Simulation summary

We ran LDA on chalcopyrite CdSiAs2 (I-42d) and found that its formation energy per atom is -0.10 eV per atom. Experiment gives it a formation enthalpy of -74.5 kJ/mol.
When Co on the Cr site (CoCr) in monoclinic WCrSi4 (C2/m, #12) (substituted fraction x = 1/6) is calculated with LDA (remark: doubtful: it includes the strain energy of another functional's geometry), the energy of substitution is 0.96 eV.
We ran PBE on a (111) slab of fluorite-type BaCl2 (slab thickness = 12.8 Å) and found that its ionization potential is 7.10 eV.
We ran LDA on As on the C site (AsC) (next to 1 Si and 3 Ta) in trigonal TaSiC2 (P3m1, #156) (substituted fraction x = 1/16) (remark: doubtful: it includes the strain energy of another functional's geometry) and found that its energy of substitution is 1.73 eV.
We ran SCAN on a neutral Ba interstitial in BaFe2Al9 (P6/mmm) (24-atom cell) and found that its N(E) within ~0.4 eV of E_F is 0.378 states/eV per atom.
We ran rev-vdW-DF2 on a sheet of WMoSeTe3 (Pm) (3 layers) (remark: doubtful) and found that its conduction band minimum below the vacuum level is 4.56 eV.
When a (001) slab of orthorhombic PtGe2 (Pnnm, #58) (slab thickness = 7.3 Å) is calculated with PBEsol, the avg. NN distance r_NN is 2.454 Å, the slab thickness between the outermost nuclei is 5.614 Å and the separation of the closest pair of atoms is 2.422 Å.
We ran r²SCAN+D4 on a (001) slab of theta-Al2O3 (slab thickness = 5.5 Å) (remark: doubtful: it includes the strain energy of another functional's geometry) and found that its surface energy is 1.34 J/m². Measurements on Al2O3 (phase not stated) find a mean surface energy of 0.905 J/m² (face).
When a sheet of ε-InSe (P-6m2) (3 layers) is calculated with LDA, the conduction band minimum below the vacuum level is 5.07 eV. Experiment gives InSe (layered, R3m) an electron affinity of 4.45 eV (few layers).
We ran PBE on a (11-20) slab of rhombohedral SnSi4C3Ge2 (R3m, #160) (slab thickness = 3.5 Å) and found that its conduction band minimum below the vacuum level is 4.04 eV.
When monoclinic In3GaS4 (Pm, #6) is calculated with PBEsol, the calculated energy gap is 1.07 eV.
We ran r²SCAN+rVV10 on Pb substituting for Sn (site 3 of 4) in Au3Cu5Sn8 (P2/m) (1 in 16) and found that its N(E) within ~0.4 eV of E_F is 0.333 states/eV per atom.
When a (11-20) slab of trigonal Cd2SeTe (P3m1, #156) (slab thickness = 6.7 Å) is calculated with HSE06@PBE, the calculated E_g^dir is 2.457 eV.
When GaAl2Sb3 (P3m1) is calculated with PBE0@PBE, the calculated E_g^dir is 1.617 eV.
We ran PBE on trigonal TiSnSi2O8 (P3m1, #156) and found that its calculated energy gap is 3.42 eV.
We ran PBE+D3 on a neutral vacancy on the O sublattice (VO) (next to 3 Al) in hexagonal In2GaAlO6 (P-6m2, #187) (30 atoms per supercell, pure elements as reference) (remark: doubtful: it includes the strain energy of another functional's geometry) and found that its formation energy E_f is 6.21 eV.
We ran PBE on tetragonal AlInP2 (P-4m2, #115) and found that its formation energy referenced to the F-43m phases of AlP and InP is 15.72 meV per atom.
We ran HSE06@PBE on a 2D sheet of monoclinic Mg2ZnCl6 (C2/m, #12) (layer number N = 1) and found that its calculated E_g^dir is 6.640 eV.
When W on the Mo site (WMo) in cubic Mo4GaS8 (F-43m, #216) (substituted fraction x = 1/8) is calculated with PBE, the a-axis lattice constant is 9.813 Å, the mean dopant–neighbour distance over the 9 closest atoms is 2.595 Å and the change in average atomic volume is -0.029 %.
When rhombohedral SnGeSTe (R3m, #160) is calculated with PBEsol (remark: doubtful: it includes the strain energy of another functional's geometry), the formation energy per atom is -0.25 eV per atom.
When a (311) slab of antifluorite Li2Te (Fm-3m, #225) (slab thickness = 11.8 Å) is calculated with PBEsol, the conduction band minimum below the vacuum level is 2.46 eV.
When a 2D sheet of rhombohedral GaS (R-3m, #166) (layer number N = 1) is calculated with r²SCAN+D3(BJ), the conduction band minimum below the vacuum level is 3.60 eV.
We ran PBEsol on a (0001) slab of t-Te (slab thickness = 18.0 Å) and found that its ionization potential is 5.10 eV. Experiment gives Te (P3121) an ionisation energy of 4.9 eV (sum of gap and electron affinity).
When Pd substituting for Ag in B11 ZrAg (P4/nmm) (1 in 16) is calculated with r2SCAN, the N(E) within ~0.4 eV of E_F is 0.520 states/eV per atom.